First-principles data

Q: What does DFT-PBEsol give for Co8P8Te5Se3 (space group #1) (under biaxial strain of -3% in the (001) plane)?
A: The volume is 14.8 Å³ per atom.

Q: What does MACE-MPA-0 (machine-learned potential) give for Ti2MnPt2CuGa2 (space group #115)?
A: The bulk modulus is 149 GPa.

Task: estimate the DFT-PBEsol result for CsZnIrCl6 (space group #149).
Answer: shear modulus (Hill average) 9.07 GPa, Young's modulus (Hill average) 23.83 GPa, elastic constant C11 43.13 GPa, elastic constant C12 18.57 GPa and elastic constant C13 12.33 GPa

Q: What does TM give for WSe2 (space group #187) (under biaxial strain of -1.5% in the (0001) plane)?
A: The calculated smallest direct gap is 1.837 eV.
As measured, unstrained WSe2 (P63/mmc) has a smallest direct gap of 1.69 eV (0 K, reflectance of the A exciton).

Task: estimate the hybrid DFT (HSE06) result for K2MgZrSe3S (space group #1).
Answer: density 3.769 g/cm³, mean distance to the nearest neighbour 2.788 Å, lattice constant a 7.902 Å, lattice constant b 7.932 Å and lattice constant c 8.782 Å

Q: What does rVV10 give for C12H12S4 (space group #14) (at p = 4 GPa) (remark: without LO-TO splitting)?
A: The highest zone-center phonon frequency is 3055 cm⁻¹.

Task: estimate the PET-MAD-S 1.6 (machine-learned potential) result for MgCdB4 (space group #69).
Answer: transverse speed of sound in a polycrystal 4.170 km/s and elastic Debye temperature 635.8 K

Task: estimate the HSE06+D3 result for Bi2Se3 (space group #12) (at p = 2 GPa).
Answer: lattice constant a 14.63 Å, lattice constant b 3.987 Å, lattice constant c 9.193 Å, density 8.124 g/cm³, mean distance to the nearest neighbour 2.722 Å and shortest distance from Bi to its first shell of neighbours 2.713 Å
Measurements on Bi2Se3 (tetradymite, R-3m) at ambient pressure find a density of 7.51 g/cm³.

Task: estimate the DFT (r2SCAN) result for orthorhombic Ni2Si (+2% uniaxial deformation along [010]).
Answer: lattice constant a 4.894 Å, lattice constant b 3.768 Å, lattice constant c 6.972 Å, density 7.516 g/cm³, mean distance to the nearest neighbour 2.304 Å and shortest distance from Si to its first shell of neighbours 2.288 Å
Experiment gives Ni2Si (orthorhombic Co2Si-type, Pnma) a = 7.061, b = 4.992, c = 3.741 Å (300 K, Pbnm setting, powder x-ray diffraction, on the paper's own axes). Experiment gives unstrained Ni2Si (orthorhombic, Pnma) a density of 7.23 g/cm³.

Q: What does DFT-PBEsol give for SiO2 (space group P6222)?
A: The volume is 13.9 Å³ per atom.
As measured, it has a volume of 13.23 Å³/atom (diffraction).

Q: What does r²SCAN+rVV10 give for MnNb2O6 (space group P42/mnm)?
A: The largest spin moment on one atom is 4.219 μB.

Task: estimate the DFT (r2SCAN) result for Tl3SeO4F (space group I4/mcm) (+1.2% uniaxial strain along [001]).
Answer: lattice constant a 7.511 Å, lattice constant c 11.97 Å, density 7.621 g/cm³, mean distance to the nearest neighbour 2.162 Å, shortest distance from O to its first shell of neighbours 1.662 Å and longest distance from O to its first shell of neighbours 1.662 Å

Q: What does hybrid DFT (HSE06) give for Y2MnZrS6 (space group #146) (under biaxial strain of +1.6% in the (10-10) plane)?
A: The calculated band gap is 2.59 eV.

Q: What does MS-PBEl give for TiPdCuIn (space group #216)?
A: The density of states within about 0.2 eV of the Fermi level is 0.498 states/eV per atom and the mean Fermi velocity is 3.637 10⁵ m/s.

Q: What does PET-OMat-S (machine-learned potential) give for Hf8Ir4As3P (space group Cm)?
A: The formation energy is -0.95 eV per atom.

Q: What does OFR2 give for CdSe (space group #225) (+1.5% strain along the [001] axis, no transverse cell relaxation)?
A: The calculated band gap is 0.00 eV.
As measured, unstrained CdSe (phase not stated) has a band gap of 1.7 eV (bulk macrocrystals).

Q: What does PBEsol+SOC give for rambergite (MnS) (at p = 0.5 GPa) (remark: not the ground state)?
A: The net magnetic moment is 2.43 μB per atom.

Task: estimate the SCAN result for Mg3HgZnTe5 (space group #160).
Answer: hole mass (harmonic mean over directions) 0.202 m_e

Task: estimate the DFT-PBEsol result for LiLu2OsO6 (space group #14) (fixed LiLa2OsO6 cell).
Answer: net magnetic moment 0.30 μB per atom

Q: What does rev-vdW-DF2 give for HfZr2S3Se3 (space group #146) (-0.5% uniaxial deformation along [11-20])?
A: The hole mass (harmonic mean over directions) is 0.289 m_e, the energy relative to the unstrained cell is 0.240 meV/atom and the uniaxial stress, positive in tension is -0.583 GPa.

Q: What does r²SCAN+rVV10 give for CdTeMoO6 (space group #113) (+3% uniaxial deformation along [110])?
A: The mean transverse strain is -0.847 %.

Q: What does DFT-PBEsol give for CuInSn (space group R-3m)?
A: The density is 7.690 g/cm³, the mean distance to the nearest neighbour is 2.659 Å, the lattice constant a is 4.255 Å, the lattice constant c is 24.55 Å and the mean distance from the Cu site to its 7 nearest neighbours is 2.690 Å.

Task: estimate the SCAN result for B1 CdTe (under biaxial strain of +0.75% in the (110) plane).
Answer: volume 28.1 Å³ per atom
In the lab, unstrained CdTe (F-43m) shows a volume of 34.01 Å³/atom (diffraction).

Q: What does r²SCAN+D3(BJ) give for TiPtS4 (space group #10)?
A: The hole mass (harmonic mean over directions) is 0.585 m_e.